{"compound": "(10-10) In3AgAu2Ca3 surface", "space_group": "P-62m", "system": "6.8 Å thick film", "method": "GGA-PBEsol", "remark": "doubtful", "density of states within about 0.2 eV of the Fermi energy [states/eV per atom]": 0.575}
{"compound": "(11-20) AlGa4As3Sb2 surface", "space_group": "R3m", "system": "8.3 Å thick film", "method": "r²SCAN", "calculated lowest direct bandgap [eV]": 1.409}
{"compound": "CoTa2", "space_group": "I4/mcm", "method": "r²SCAN", "average volume per atom [Å^3/atom]": 15, "experiment": "volume 15.49 Å³/atom (diffraction)"}
{"compound": "NbIr", "space_group": "P4/mmm", "system": "Ta substituting for Nb, 1 in 16", "method": "GGA-PBEsol", "substitution energy [eV]": -0.1}
{"compound": "LaAg9Zn3", "space_group": "P-1", "method": "GGA-PBEsol", "density of states within about 0.4 eV of the Fermi energy [states/eV per atom]": 0.405}
{"compound": "LaAuS2", "space_group": "R-3m", "method": "r²SCAN", "unit-cell parameter a [angstrom]": 4.448, "c [angstrom]": 21.77}
{"compound": "Li2H6PtO6", "space_group": "P-3", "system": "substitutional sodium impurity at the lithium site (Na_Li), 1 in every 6 substituted", "method": "rev-vdW-DF2", "calculated largest gap near EF [eV]": 2.483, "calculated HOMO-LUMO gap [eV]": 2.483}
{"compound": "(101) Ag4YLa5 surface", "space_group": "P4/mmm", "system": "11.0 Å thick film", "method": "HISS", "vacuum work function [eV]": 3.3}